Simulation summary

Compound  Space group  Case  Theory  Remark  Result  experiment
MnNi<sub>3</sub>Ga<sub>2</sub> (10-10) surface  P-3m1, no. 164  10.5 Å thin film  DFT-r2SCAN  -  specific surface energy 1.86 J/m²  -
ordered MgSn<sub>1.5</sub>Ge<sub>0.5</sub>O<sub>3</sub>  Cm, no. 8  -  DFT-HSE06  doubtful: it includes the strain energy of another functional's geometry  mixing enthalpy with respect to C2/m MgSn<sub>2</sub>O<sub>3</sub> and C2/m MgGe<sub>2</sub>O<sub>3</sub> -2.360 meV/atom  -
ordered In<sub>0.2</sub>Ga<sub>0.2</sub>Al<sub>0.6</sub>As (010) surface  Cm, no. 8  4.1 Å thin film  DFT-PBEsol  -  conduction band minimum below the vacuum level 3.74 eV  -
AgCu2PS4  Pmn21  Ni substituting for Ag, 1 in 4  vdW-DF-C09  -  calculated energy gap between occupied and unoccupied states 0.000 eV  -
Li<sub>2</sub>O  Pnma, no. 62  Cr atom occupying a Li lattice site (3-fold site), 1-in-32 replacement  DFT-HSE06  -  calculated maximum bandgap in the neighbourhood of the Fermi energy 3.253 eV; calculated energy gap between occupied and unoccupied states 3.253 eV; total spin magnetic moment of the cell 5 Bohr magnetons; highest spin magnetic moment among all atomic sites 3.775 Bohr magnetons  undoped Li2O (Fm-3m): band gap = 8.0 eV
BaSi2  P6/mmm  Au substituting for Si, 12.5% Au  DFT-r2SCAN  -  lattice parameter a 4.194 Å; lattice constant c 5.080 Å; mean dopant-site bond length (CN = 3) 2.436 Å; change in average atomic volume 2.745 %  -
SrLaAu3  Cmcm  -  DFT-HSE06  -  calculated bandgap 0.00 eV  -
LaBi<sub>3</sub> (100) surface  I4/mmm, no. 139  11.8 Å thin film  DFT-r2SCAN  -  mean distance to the closest neighbouring atom 3.307 Å; geometric slab thickness excluding atomic radii 10.10 Å; closest atom–atom distance 3.168 Å  -
Y<sub>2</sub>Pt<sub>5</sub>Cu<sub>5</sub>  Pmmm, no. 47  -  DFT-r2SCAN  -  lattice parameter a 4.307 Å; b lattice parameter 5.035 Å; lattice constant c 8.990 Å  -
SrMg<sub>2</sub>Y  P4/mmm, no. 123  neutral Y-on-Sr antisite, 32-atom cell, chemical potentials of the pure elements  DFT-r2SCAN  -  ΔE<sub>f</sub> 0.12 eV  -
ordered In<sub>0.25</sub>Al<sub>0.75</sub>As<sub>0.375</sub>Sb<sub>0.625</sub>  R3m, no. 160  Te atom occupying a Sb lattice site (site 5 of 5), 1-in-15 replacement  optB88-vdW  doubtful: it includes the strain energy of another functional's geometry  substitutional energy 0.34 eV  -
Hf<sub>4</sub>AlP (101) surface  P4/mcc, no. 124  4.1 Å thin film  DFT-HSE06  -  DOS near E<sub>F</sub> (about ±0.2 eV) 0.573 states/eV per atom  -